InTlMg10 [C2, No. 5], -1.2% biaxial strain parallel to (001) by r²SCAN -> volume 22.2 Å³ per atom
Pd3CoSi4 [Pm, No. 6], at a pressure of 8 GPa by PET-OMat-S (machine-learned potential) -> volume 13.5 Å³ per atom
Rb12IClBr10 [C2/m, No. 12], at a pressure of 4.5 GPa by CHGNet 0.3.0+D3(BJ) (machine-learned potential) -> volume 29.7 Å³ per atom
VCl [Fm-3m, No. 225] by SCAN (remark: not the ground state) -> volume 18.6 Å³ per atom
monoclinic NaOH, +2% biaxial strain parallel to (001) by r²SCAN -> volume 10.8 Å³ per atom [expt.: unstrained NaOH (P21/m): volume 10.98 Å³/atom (diffraction)]
MoCoS2Se2 [Cm, No. 8] by rev-vdW-DF2 -> volume 18.2 Å³ per atom
Pd6InBBi [P-6, No. 174] by SevenNet-l3i5 (machine-learned potential) -> volume 16.1 Å³ per atom
PtSi [P63mc, No. 186] by GGA-PBEsol -> volume 18.8 Å³ per atom [expt.: PtSi (Pnma): volume 14.79 Å³/atom (diffraction)]
GaB5N4P2 [Amm2, No. 38] by PBE+D3(BJ) -> volume 12.0 Å³ per atom
TbRhSi3 [I4mm], +0.75% biaxial strain in the (001) plane by CHGNet 0.3.0 (machine-learned potential) -> volume 17.1 Å³ per atom
Mg2AsBr [R-3m, No. 166], +0.5% biaxial strain parallel to (10-10) by LDA (remark: doubtful) -> volume 22.3 Å³ per atom
rutile VO2 [P42/mnm, No. 136], +0.5% biaxial strain parallel to (001) by PET-OMAD-S (machine-learned potential) -> volume 9.6 Å³ per atom [expt.: unstrained VO2 (P42/mnm): volume 9.77 Å³/atom (diffraction)]
TaLaMg2O6 [R-3, No. 148] by GGA-PBEsol -> volume 12.8 Å³ per atom
Mn3Fe3Sn2 [P-6m2] by SevenNet-l3i5 (machine-learned potential) -> volume 13.7 Å³ per atom
cubic ZnSe, +2% biaxial strain parallel to (001) by Stillinger-Weber (force field) -> volume 23.2 Å³ per atom [expt.: unstrained ZnSe (F-43m): volume 22.76 Å³/atom (diffraction)]
AsAlO3 [R3m], at 3 GPa by GGA-PBE -> volume 11.3 Å³ per atom